Calculated properties

At the GGA-PBEsol level, AgAl$_2$Ca [R$\bar{3}$m] shows a net moment of 0.00 μB/atom.

At the r2SCAN+rVV10 level, B1 PbS (remark: without LO-TO splitting) shows a top optical phonon of 61 cm-1. Measurements on PbS (Fm-3m) find a highest zone-centre phonon of 65 cm⁻¹ (at 300 K).

According to PBEsol, at 300 K with vibrations, BaBi$_2$ [P2$_1$/m] has a volume at 300 K with vibrations by PBEsol of 36.46 Å³ per atom.

At the r2SCAN+rVV10 level, Ba$_2$IP$_7$ [P2$_1$/m] shows a lattice thermal conductivity in its worst direction at 300 K by the Boltzmann equation in r2SCAN of 1.33 W/(m K), a share of the lattice thermal conductivity that is tunnelling between modes in r2SCAN with dispersion forces at 300 K of 6 %, a mean width of the phonons, as a share of their frequency, in r2SCAN with dispersion forces at 300 K of 1.5 %, a ratio of the best direction's lattice thermal conductivity to the worst's at 300 K by the Boltzmann equation in r2SCAN of 1.09, a free path beyond which half of the heat is carried at 300 K by the Boltzmann equation in r2SCAN of 19.5 nm and a mean lattice thermal conductivity with one isotope of each element at 300 K by the Boltzmann equation in r2SCAN of 1.39 W/(m K).

At the r2SCAN+rVV10 level, PbGe2S4 [Ama2] (remark: without LO-TO splitting) shows a top optical phonon of 393 cm-1.

According to GW (G₀W₀@r2SCAN), Ba$_2$O$_8$Si$_2$Zr [P4bm] has a calculated band gap of 7.09 eV.

According to r2SCAN+rVV10, Ba3SnS [Pnma] (temperature: 300) has a lattice thermal conductivity in its best direction at 300 K by the Boltzmann equation in r2SCAN of 0.97 W/(m K), a mean lattice thermal conductivity with one isotope of each element at 300 K by the Boltzmann equation in r2SCAN of 0.87 W/(m K), a mean width of the phonons, as a share of their frequency, in r2SCAN with dispersion forces at 300 K of 2.2 %, a share of the lattice thermal conductivity that is tunnelling between modes in r2SCAN with dispersion forces at 300 K of 13 %, a share of the heat-carrying phonons' scattering that is by four-phonon collisions at 300 K by the Boltzmann equation in r2SCAN of 14 % and a free path beyond which half of the heat is carried at 300 K by the Boltzmann equation in r2SCAN of 16.9 nm.

At the r2SCAN+rVV10 level, Ca$_3$N$_4$OTi$_2$ [Immm] shows a volume of 13.6 Å³/atom.

At the r2SCAN meta-GGA level, K$_2$MoO$_4$ [C2/m] shows a volume of 18.1 Å³/atom. As measured, it has a volume of 18.21 Å³/atom (diffraction).

According to r2SCAN meta-GGA, O$_3$Rb$_2$Sn$_2$ [R$\bar{3}$m] has an electronic permittivity by r2SCAN of 4.55.

At the linear response in PBEsol level, Hf$_2$OsV$_3$ [R$\bar{3}$m] shows an electron-phonon coupling λ of 0.22.

According to r2SCAN meta-GGA, alpha-Pb3V2O8 [C2] (remark: without LO-TO splitting) has a top optical phonon of 850 cm-1.

According to HSE06 hybrid DFT, Br$_2$O$_2$W [Fmm2] has a calculated least direct gap of 2.08 eV.

According to PBEsol with the coupling to phonons, H$_2$NSc$_2$ [P$\bar{3}$m1] has a Sommerfeld coefficient γ of 4.37 mJ/(mol K²).

According to r2SCAN meta-GGA, PdScZn [Cmcm] has an energy of formation of -0.74 eV/atom.

At the r2SCAN+rVV10 level, Cl$_2$CsInS [Pnma] shows an energy of formation of -1.60 eV/atom.

According to HSE06 with spin-orbit coupling, Y2Sc2Ge2C [I4/mmm] has a band gap by HSE06 with spin-orbit coupling of 0.00 eV and an inversion energy by HSE06 (negative if inverted) of -1.26 eV.

At the r2SCAN+rVV10 level, Ba5CdC12O12N12 [R-3] shows an energy of formation of -1.31 eV/atom.

At the HSE06 hybrid DFT level, Be$_4$I$_{16}$KNa$_7$ [P$\bar{1}$] shows a calculated least direct gap of 5.03 eV and a calculated band gap with spin-orbit coupling of 4.69 eV.

According to a learned potential, quasi-harmonic to first order, on a structure that the potential relaxed and DFT didn't, O$_8$V$_2$Zn$_3$ [P4$_3$32] has a thermal expansion along c at 300 K by a learned potential of 8.6 10⁻⁶/K. In the lab, O8V2Zn3 (Cmce) shows a linear thermal expansion coefficient of 13.2 10⁻⁶/K (along c, 299 to 873 K, mean coefficient).

According to r2SCAN+rVV10, ordered Sr$_{0.75}$Ca$_{0.25}$Br$_2$ [Pm$\bar{3}$m] has a density of 4.04 g/cm³, an energy above competing phases of 37 meV/atom and a cohesive energy of 4.01 eV/atom.

At the r2SCAN meta-GGA level, Ir$_3$Si [I4/mcm] shows a volume of 13.8 Å³/atom.

According to r2SCAN meta-GGA, ordered TaW$_{0.5}$Mo$_{0.5}$ [Fm$\bar{3}$m] has a phonon-limited resistivity at 300 K of 6.3 μΩ cm.

At the r2SCAN+rVV10 level, In$_{12}$N$_2$Ti [P$\bar{3}$m1] shows a volume of 22.1 Å³/atom.

According to HSE06+D3, IInTe [P2$_1$/c] has a volume of 36.5 Å³/atom. Measurements on it find a volume of 38.96 Å³/atom (diffraction).

At the HSE06 hybrid DFT level, N$_3$PTh [Pm$\bar{3}$m] shows an energy of formation of -0.70 eV/atom.

At the r2SCAN meta-GGA level, AlF$_4$Li [P4/mmm] shows a density of 2.00 g/cm³, an energy above competing phases of 175 meV/atom and a cohesive energy of 4.92 eV/atom.

At the r2SCAN meta-GGA level, TbSb [Fm-3m] shows a volume of 30.0 Å³/atom. When it is measured, the volume is 29.52 Å³/atom (diffraction).

According to phonons alone in r2SCAN, at 300 K, Ga$_2$La$_3$Ni$_4$ [C2/m] has a mean free path of electrons at 300 K in r2SCAN of 2.1 nm.

At the r2SCAN+rVV10 level, K2TeSe2 [Immm] shows a density of 3.97 g/cm³, an energy above competing phases of 16 meV/atom and a cohesive energy of 2.91 eV/atom.

According to Boltzmann equation in r2SCAN, LiN$_3$Ti$_2$ [Cmcm] has a mean lattice thermal conductivity in r2SCAN at 300 K of 21.26 W/(m K).

According to HSE06 hybrid DFT, In$_3$K$_2$ [I4/mmm] has a calculated band gap of 0.51 eV.